| Compound | Symmetry | System | Method | Remark | Result | observed |
|---|---|---|---|---|---|---|
| Ni2SiTa | P63/mmc | (10-13) surface plane, spin polarisation off | PBEsol | - | γ_surf 2.7 J/m2 | - |
| AgGa5Se8 | P1 | - | r²SCAN+rVV10 | - | crystallographic density Dx 5.28 g/cc; cohesive energy per atom 3.49 eV per atom | - |
| CdGe2O6Zn | R-3 | - | the study of doping limits (r²SCAN, against HSE06's band edges) | - | p-type pinning energy relative to the VBM 1.83 eV; n-type doping limit below the CBM -0.13 eV | - |
| AgNiO2 (silver nickelate) | P1 | - | a learned potential, on slabs that it relaxed and DFT didn't | - | weighted surface energy ⟨γ⟩ from the Wulff construction (slabs optimised with an ML potential, not with DFT) 0.61 J/m2; area fraction of the dominant facet family in the Wulff shape (MLIP-relaxed slabs, no DFT relaxation) 59 %; equilibrium crystal shape (ECS) flatness (slabs relaxed by ML potential, not DFT) 2.92; equilibrium crystal shape (ECS) elongation from MLFF-relaxed slabs without DFT relaxation 1.04; ECS sphericity from MLFF-relaxed slabs without DFT relaxation 0.74 | - |
| InLiS3SeZn2 | Pmn21 | - | r²SCAN+rVV10 | - | enthalpy of formation -1.0 eV per atom | - |
| AlNO3ReZn | P-4m2 | - | r2SCAN | - | V/N 10 Å³ per atom | - |
| InRh3S3Te2 | P212121 | - | HSE06 | - | calculated minimum direct band gap 0.83 eV | - |
| As2Se7Sr10 | P-1 | (12-1) surface plane | r2SCAN | perhaps lowered by a distortion | γ_surf 0.7 J/m2 | - |
| Sr2MnGe3(PO4)6 | P-1 | compare: mixture | PBEsol against the same mixture relaxed again | - | ΔE vs. competing-phase mixture (PBEsol) 27 meV/atom | - |
| Ge2Rh3Sc | P-3m1 | - | r2SCAN | - | enthalpy of formation -0.8 eV per atom | - |
| Ca3CdZnAs2S2 | R3m | - | HSE06 | - | calculated energy band gap 1.6 eV | - |
| F31Ge16I | P1 | - | r²SCAN+D4 | - | magnetization M 0.0 μB per atom | - |
| L12 Fe3Al | Pm-3m | interstitial H | r2SCAN | - | Δμ_tot of the cell upon incorporation of a single H atom -0.03 μB; net moment loss −ΔM on addition of one H atom 0.03 μB | - |
| Cd4SeS3 | Pmn21 | - | HSE06 | - | calculated minimum direct band gap 2.01 eV; calculated band gap with SOC 1.95 eV | - |
| N5Sc4Zr | Immm | - | r2SCAN | - | bulk modulus K 224 GPa | - |
| TiTaNbMo2Tc2 | Cmmm | - | r2SCAN | - | V/N 16 Å³ per atom | - |
| Li2O22W7Y4 | P3 | - | r2SCAN | - | V/N 12 Å³ per atom | - |
| RuB2 | C2/m | - | r2SCAN | - | crystallographic density Dx 7.58 g/cc; energy relative to competing phases 32 meV/atom; cohesive energy per atom 6.48 eV per atom; DOS at the Fermi level 0.27 per eV per atom | RuB2 (Pmmn): density = 7.567 g/cm³ (X-ray) |
| WSeS | P63mc | - | HSE06+D3 | - | calculated minimum direct band gap 2.29 eV; calculated band gap with SOC 1.11 eV; crystallographic density Dx 9.18 g/cc; energy relative to competing phases 6 meV/atom | WSeS (P3m1): optical gap = 1.9 eV (film, 1 layer, 0 K, photoluminescence); WSeS (alloy, P63/mmc): optical gap = 1.77 eV (1 layer, micro-photoluminescence peak) |
| NTe3Y3 | Pnma | - | a learned potential, on a structure that the potential relaxed and DFT didn't | - | volume of the MLFF-optimized structure without DFT optimization 26.80 Å³ per atom; E_f (MLIP energy and geometry, not DFT-relaxed) -1.712 eV per atom; machine-learned force field energy above the hull of competing phases (MLFF-optimised geometry, not optimised by DFT) 34 meV/atom | - |
| GaLaSi | I41md | - | r²SCAN+rVV10 | - | bulk modulus K 82 GPa | - |
| AgBi2Te4 | C2/m | (100) surface plane | r²SCAN+rVV10 | - | workfunction 5.6 eV | - |
| Bi2I3Y | P31m | - | HSE06 | - | calculated minimum direct band gap 1.93 eV; calculated band gap with SOC 1.51 eV | - |
| Cu3O4Rb2 | I4/mmm | - | r²SCAN+U+rVV10 | the magnetic order is undecided | largest local moment 0.64 μB; Js 0.04 T; absolute DOS spin polarization at EF 85 %; energy by which FM order is favored over the best competing order -68 meV per magnetic atom | - |
| Ba2FN | R-3m | - | r²SCAN+rVV10 | - | enthalpy of formation -2.0 eV per atom | - |
| CuLiNaPtSn2 | P21/c | - | r2SCAN | - | calculated energy band gap 0.0 eV | - |
| ErO19Ta7 | P-6c2 | Ta-site W | the study of a defect in HSE06 (on r²SCAN's structures) | 4f levels left out | HSE06 defect acceptor level above the VBM 4.04 eV; min(ET − EV, EC − ET) for the deepest defect level in HSE06 1.45 eV; HSE06 dopant donor ionization energy EC − ED 1.45 eV | - |
| Al3C3Dy | Pnma | - | r²SCAN+rVV10 | - | enthalpy of formation -0.5 eV per atom | - |
| PtTm2 | Pnma | (112) surface plane | r2SCAN | - | γ_surf 1.3 J/m2 | - |
| GaZr4Sn3Te2Se2 | Pm | (10-2) surface | r2SCAN | - | r2SCAN-calculated fluorine adsorption energy ΔE_F -1.83 eV | - |
| Fe3Ir5 | Cmmm | - | r2SCAN | - | shear modulus G 140 GPa; Young's modulus 360 GPa | - |
| Mg3Ga3N5 | P2/m | - | derived from HSE06, and from the study of doping limits (r²SCAN, against HSE06's band edges) | - | width of the Fermi-level window between the doping limits 0.23 eV | - |